DFT-HSE06 run on GaAl5P4As2 (P3m1), Zn substituting for Al (site 1 of 5), 5% Zn finished: calculated widest gap near the Fermi level = 1.665 eV, calculated gap between filled and empty levels = 0.000 eV
DFT (LDA) run on Na2SO3 (P-3), neutral Na-on-S antisite, 36-atom cell finished: calculated widest gap near the Fermi level = 3.648 eV, calculated gap between filled and empty levels = 0.862 eV
DFT-HSE06 run on tetragonal KLiCrO4 (I-4), substitutional tantalum on the chromium site (Ta_Cr), 1 in 4 (remark: doubtful: the cell's symmetry or starting geometry may have kept it from a lower structure) finished: calculated widest gap near the Fermi level = 3.437 eV, calculated gap between filled and empty levels = 0.730 eV, largest spin moment on one atom = 0.243 μB
M08-HX run on Ga7N3As4 (R3) finished: calculated widest gap near the Fermi level = 3.915 eV, calculated gap between filled and empty levels = 3.915 eV
DD-PBE0 run on InGaAl2O6 (R-3), Cd substituting for In, 1 in 4 finished: calculated widest gap near the Fermi level = 4.427 eV, calculated gap between filled and empty levels = 0.000 eV, net spin moment of the cell = 1 μB, largest spin moment on one atom = 0.131 μB
r2SCAN0 run on SnS2 (I41/amd), As substituting for S, 1 in 16 finished: calculated widest gap near the Fermi level = 0.395 eV, calculated gap between filled and empty levels = 0.000 eV, largest spin moment on one atom = 0.311 μB; vs expt.: undoped SnS2 (P-3m1): band gap = 2.34 eV (indirect absorption edge at 5-300 K)
r2SCANh run on BeO (P42/mnm), H substituting for O, 1 in 32 finished: calculated widest gap near the Fermi level = 5.549 eV, calculated gap between filled and empty levels = 2.682 eV, net spin moment of the cell = 1 μB, largest spin moment on one atom = 0.148 μB; vs expt.: undoped BeO (wurtzite, P63mc): band gap = 10.5 eV (approximate value)
LAK run on Sc2BiSbTe6, two-dimensional crystal finished: calculated widest gap near the Fermi level = 1.290 eV, calculated gap between filled and empty levels = 1.290 eV
DFT-HSE06 run on monoclinic In6P2As3Sb (C2), neutral antimony on the phosphorus site (Sb_P) (site 1 of 2), 36-atom cell finished: calculated widest gap near the Fermi level = 0.556 eV, calculated gap between filled and empty levels = 0.556 eV
DFT-HSE06 run on orthorhombic InAl3P2Sb2 (Cmm2), substitutional silicon on the antimony site (Si_Sb), 1 in 8 finished: calculated widest gap near the Fermi level = 0.751 eV, calculated gap between filled and empty levels = 0.000 eV
DFT-HSE06 run on galena (PbS), substitutional magnesium on the lead site (Mg_Pb), 6.25% Mg finished: calculated widest gap near the Fermi level = 0.830 eV, calculated gap between filled and empty levels = 0.830 eV; vs expt.: undoped PbS (Fm-3m): band gap = 0.42 eV (300 K)
r2SCAN+SOC run on triclinic NaHg5S6 (P1), far pair finished: calculated widest gap near the Fermi level = 1.441 eV, calculated gap between filled and empty levels = 0.000 eV
PBE0+SOC run on Mg2CdZnTe4 (Pmm2), neutral Te vacancy (next to 2 Cd and 2 Mg), 32-atom cell finished: calculated widest gap near the Fermi level = 2.880 eV, calculated gap between filled and empty levels = 2.880 eV
r2SCAN0 run on MgTlF3 (Pm-3m), Zn substituting for Tl, 1 in 8 (remark: doubtful) finished: calculated widest gap near the Fermi level = 3.041 eV
DFT-HSE06 run on ZrGeSiN4 (I212121), Al substituting for Ge, 1 in 4 finished: calculated widest gap near the Fermi level = 2.773 eV, calculated gap between filled and empty levels = 0.451 eV, net spin moment of the cell = 1 μB, largest spin moment on one atom = 0.301 μB
DFT-HSE06 run on rhombohedral InGaZnO4 (R3m), substitutional scandium on the gallium site (Sc_Ga), 1 in 7 finished: calculated widest gap near the Fermi level = 3.120 eV, calculated gap between filled and empty levels = 3.120 eV; vs expt.: undoped InGaZnO4 (phase not stated): band gap = 3.4 eV